Calculated properties

Compound  Symmetry  System  experimental value  Theory  Volume [Å³/atom]
TaVO5  Pmm2, orthorhombic  -  TaVO5 (Pnma): volume 16.19 Å³/atom (diffraction)  MACE-MPA-0 (machine-learned potential)  13.4
ferroelectric orthorhombic hafnium oxide  -  -  HfO2 (P21/c): volume 11.53 Å³/atom (diffraction)  DFT-LDA  10.6
GaAl2AsSb2  Cm, monoclinic  -  -  MACE-MPA-0 (machine-learned potential)  27.5
ReWMo2O12  Imm2, orthorhombic  -  -  PET-MAD-S 1.6 (machine-learned potential)  13.9
SrTi2ZrO6  P4/mmm  -  -  GGA-PBEsol  11.4
h-TiAl2  -  (001) plane strained biaxially by -3.6%  unstrained TiAl2 (Cmmm): volume 16.09 Å³/atom (diffraction)  GGA-PBEsol  14.9
Ag3Na5O4  I4/mmm, tetragonal  -  -  optB88-vdW  16.0
InGaAlN3  P6_3mc, hexagonal  -  -  r²SCAN  12.4